When ordered Cd₀.₅Zn₀.₅PbO₂ (#44) is calculated with HSE06 (remark: doubtful: it relaxed to a cell whose proportions differ from the given one's by over 8%), the electron band mass is 0.38 mₑ. We ran PBEsol+D3(BJ) on Ga₂Se₂Te (#109) ((100) biaxial strain, ε = -1%) and found that its harmonic average of the effective mass of holes over crystal directions is 0.429 mₑ. When InAl₂C (#194) (under 4 GPa pressure) is calculated with OFR2, the mean density of states in a window of roughly ±0.2 eV centred on EF is 0.130 states/eV per atom. When Cr₂C (#70) is calculated with MACE-MPA-0 (machine-learned potential), the V/N is 8.6 Å³/atom. We ran r²SCAN on FeCo₄Zn₂Sn (#123) (remark: doubtful) and found that its formation energy is 0.05 eV atom⁻¹. When ordered Sn₀.₂₅Ge₀.₇₅Te (#166) is calculated with PBEsol, the crystallographic density Dx is 6.501 g/cm3, the nearest-neighbor distance averaged over all atoms is 2.982 Å, the lattice parameter along the a axis is 4.239 Å, the length of lattice vector c is 41.71 Å and the average of the 6 shortest interatomic distances from the Te site is 3.003 Å. When NiGaSe₂ (#115) is calculated with r²SCAN, the lattice parameter along the a axis is 3.832 Å, the length of lattice vector c is 5.674 Å, the crystallographic density Dx is 5.707 g/cm3, the nearest-neighbor distance averaged over all atoms is 2.352 Å, the shortest Ga–neighbor distance in the first coordination shell is 2.454 Å and the longest center-to-vertex distance in the Ga coordination polyhedron is 2.454 Å. In experiments on UPd2Si2 (I4/mmm), the volume is 17.67 Å³/atom (diffraction). When UPd₂Si₂ (#139) is calculated with LDA, the V/N is 16.0 Å³/atom. When Cs₂Cu₂HfSe₄ (#1) is calculated with HSE06, the crystallographic density Dx is 5.256 g/cm3, the nearest-neighbor distance averaged over all atoms is 2.697 Å, the lattice parameter along the a axis is 7.873 Å, the unit-cell parameter b is 8.344 Å and the length of lattice vector c is 9.467 Å. We ran r2SCAN-L on Co3B2 (P4/mbm) (at 6 GPa) and found that its mean density of states in a window of roughly ±0.2 eV centred on EF is 0.740 states/eV per atom, its spin polarization near the Fermi level is -24.68 % and its largest local spin magnetic moment μ_spin is 0.488 Bohr magnetons. When Y₂ZnSb₄ (#115) is calculated with PBEsol, the formation energy is -0.71 eV atom⁻¹. We ran optB88-vdW on Ta₃ReS₆Se₂ (#44) (+3% biaxial strain in (010), no Poisson relaxation) and found that its mean density of states in a window of roughly ±0.4 eV centred on EF is 0.410 states/eV per atom. We ran r²SCAN on Y₄RuNi₃ (#139) ((001) biaxial strain, ε = +0.75%) and found that its lattice parameter along the a axis is 4.807 Å, its length of lattice vector c is 26.88 Å, its crystallographic density Dx is 6.768 g/cm3, its nearest-neighbor distance averaged over all atoms is 2.922 Å, its shortest Ni–neighbor distance in the first coordination shell is 2.913 Å and its longest center-to-vertex distance in the Ni coordination polyhedron is 2.946 Å. We ran r²SCAN on ordered Hf₀.₅Zr₀.₅Fe₂ (#164) (with the lattice vectors of HfTiFe₄) and found that its nearest-neighbor distance averaged over all atoms is 2.580 Å and its average of the 16 shortest interatomic distances from the Zr site is 2.915 Å. When MgLi2SiS2Se2 (Pm) (Pm order with 58% unlike pairs) is calculated with PBEsol, the electron band mass is 0.31 mₑ. We ran LDA on TiWAs (#189) and found that its theoretical Eg is 0.00 eV.